Compound  Symmetry  System  Method  Remark  Result  experimental value
cubic Mg4VN4  P-43m  non-spin-polarized  LDA  doubtful: it includes the strain energy of another functional's geometry  energy relative to the ferromagnetically initialized configuration 31.30 meV per V atom  -
monoclinic W2MoS3Se3  Cm  -  optB88-vdW  -  mean atomic volume 20.0 Å³/atom  -
zinc-blende ZnSe  F-43m  -1.5% biaxial strain in the (001) plane  PBEsol  -  ρ 5.441 g/cc; average nearest-neighbor distance ⟨dNN⟩ 2.428 Å; shortest bond length from Zn to its first coordination sphere 2.428 Å; largest Zn–ligand distance in the first coordination shell 2.428 Å; relative change in the (001) interplanar spacing 1.784 %  unstrained ZnSe (F-43m): density = 5.266 g/cm³
In3GaBr3  Pm-3m  -  PET-OMat-S (machine-learned potential)  -  Hill shear modulus 17.79 GPa; Young's modulus (Voigt–Reuss–Hill average) 44.61 GPa; C11 72.29 GPa; C12 9.15 GPa; C44 11.88 GPa; VRH Poisson's ratio 0.254  -
C  Fd-3m  -1% uniaxial strain along [110]  r²SCAN  -  mean atomic volume 5.6 Å³/atom  unstrained C (Fd-3m): volume = 5.67 Å³/atom (diffraction)
fluorite-type AuAl2  -  -  LDA  -  frequency of the lowest Γ-point optical mode (negative values denote imaginary frequencies) 235.1 cm-1  -
1T-RhTe2  -  -  PBE  -  DOS near EF (about ±0.2 eV) 0.668 states/eV per atom; mean magnitude of the group velocity on the Fermi surface 4.837 10⁵ m/s  -
ZrWSe4  P2/m  -  GFN1-xTB (tight binding)  doubtful: it relaxed to a cell whose proportions differ from the given one's by over 8%  frequency of the lowest Γ-point optical mode (negative values denote imaginary frequencies) -58.51 cm-1  -
hexagonal Ca3Ag3PSb2  P-6  -  PBEsol  -  ρ 5.982 g/cc; average nearest-neighbor distance ⟨dNN⟩ 2.815 Å; lattice constant a 7.252 Å; cell parameter along the c axis 4.378 Å; average nearest-neighbor distance at the 9-coordinate Sb site 2.993 Å  -
tetragonal HfZr2SnS8  I-4  at a pressure of 1 GPa  PBEsol  -  volume strain εV -0.967 %  -
GaP  -  -  AM05  -  compression modulus 83 GPa  bulk modulus = 89 GPa (cubic)
trigonal HfZr2N3  P-3m1  -  PET-OMat-S (machine-learned potential)  -  mean atomic volume 12.0 Å³/atom  -
tetragonal Fe2Co2Pd  I4mm  +0.75% isotropic strain within the (100) plane  EAM (force field)  -  total energy per atom referenced to zero strain 0.475 meV atom⁻¹; mean biaxial stress (tension positive) 0.848 GPa  -
CdTe  -  -  GW (G0W0@PBE)  -  calculated band-gap energy 1.45 eV  band gap = 1.5 eV (zinc blende)
CdP2SnS6  -  two-dimensional structure  PBE  -  IP 5.59 eV  -
wurtzite BAs  -  -  r²SCAN  -  calculated band-gap energy 1.33 eV  BAs (zincblende, F-43m): band gap = 1.82 eV
K2S2O4ClF  Pm  -3% uniaxial strain along [100]  LDA  doubtful: it relaxed to a cell whose proportions differ from the given one's by over 8%  harmonic average of the effective mass of holes over crystal directions 0.394 m_e; total energy per atom referenced to zero strain 2.965 meV atom⁻¹; σ_uniaxial (tensile > 0) -1.891 GPa  -
cubic OsCo  Pm-3m  in the FeCo lattice  PBEsol  -  average nearest-neighbor distance ⟨dNN⟩ 2.424 Å; average nearest-neighbor distance at the 8-coordinate Os site 2.424 Å  -
PtSi  P213  -  AM05  -  DOS near EF (about ±0.2 eV) 0.219 states/eV per atom  -
hexagonal CrVAs2Cl2  P-6m2  -  rev-vdW-DF2  -  mean atomic volume 17.9 Å³/atom  -
monoclinic Hg3Cd4SeTe6  Cm  -  PET-MAD-S 1.6 (machine-learned potential)  -  compression modulus 39 GPa  -
PtCoNiSi6  I4mm  -  PBE  -  mean atomic volume 14.1 Å³/atom  -
tetragonal ordered GaP0.25As0.75  I-42m  -4.5% equibiaxial strain in (001), other strain components zero  HSE06@PBE  -  calculated band-gap energy 1.65 eV  GaP0.25As0.75 (alloy, F-43m): band gap = 1.72 eV (film, photoluminescence)
triclinic NaH2Sb3O9  P-1  -  PBEsol  -  formation energy per atom -1.32 eV atom⁻¹  -